Compound & Space group & Case & Functional & Bulk modulus [GPa] & observed \\
\hline
Al$_{3}$P$_{2}$As & C222 & - & PET-MAD-S 1.6 (machine-learned potential) & 75 & - \\
Li$_{2}$PdAl & F$\bar{4}$3m & using the Li$_{2}$AgAl cell parameters & PET-MAD-S 1.6 (machine-learned potential) & 45 & - \\
bcc Fe & - & - & revPBE & 177 & bulk modulus 164 GPa (alpha (bcc), powder, 298 K, X-ray diffraction in diamond anvil cell) \\
MgZnAsI & P3m1 & - & SevenNet-0 (machine-learned potential) & 29 & - \\
Li$_{4}$BaSe$_{2}$I$_{2}$ & P4/mmm & - & MACE-MPA-0 (machine-learned potential) & 22 & - \\
GaBP$_{2}$ & P$\bar{4}$m2 & - & PBEsol & 117 & - \\
TiTaCo2 & P4/mmm & - & PET-OMat-S (machine-learned potential) & 190 & - \\
half-Heusler LiZnAs & - & - & CHGNet 0.3.0 (machine-learned potential) & 44 & - \\